Computed values

- CoNi3Ga4Ge4 [I-42m], -2.4% uniaxial strain along [110]: DFT-PBEsol (remark: without LO-TO splitting) maximum zone-center phonon frequency (no LO-TO splitting) 271 cm⁻¹
- dehydroxylated pyrophyllite (Al2Si4O11), (001) plane strained biaxially by +2.25%, remaining dimensions unchanged: SevenNet-0+D3(BJ) (machine-learned potential) (remark: without LO-TO splitting) maximum zone-center phonon frequency (no LO-TO splitting) 1049 cm⁻¹
- MgCd2Zn3Te6 [Cm]: DFT-r2SCAN hole conductivity effective mass (directional harmonic mean) 0.270 mₑ
- TaNb6Pd [I4/mmm]: DFT-r2SCAN unit-cell parameter a 4.639 Å, lattice constant c 13.09 Å, crystal density 9.956 g/cm3, mean nearest-neighbour distance 2.807 Å
- Mg5SSeTe3 [R3m], ε_[0001] = -0.8%, uniaxial: DFT-r2SCAN (remark: without LO-TO splitting) maximum zone-center phonon frequency (no LO-TO splitting) 373 cm⁻¹
- K2TiTaO6 [Fm-3m]: SevenNet-l3i5 (machine-learned potential) formation energy from the elements -2.45 eV per atom
- Y6NbO12 [R-3]: DFT-r2SCAN softest optical mode frequency at q = 0 (negative if unstable) 121.6 cm⁻¹
- CuAlS2 [P63/mmc]: GAM volume per atom 19.0 Å³ per atom [experiment: CuAlS2 (I-42d): volume 18.57 Å³/atom (diffraction)]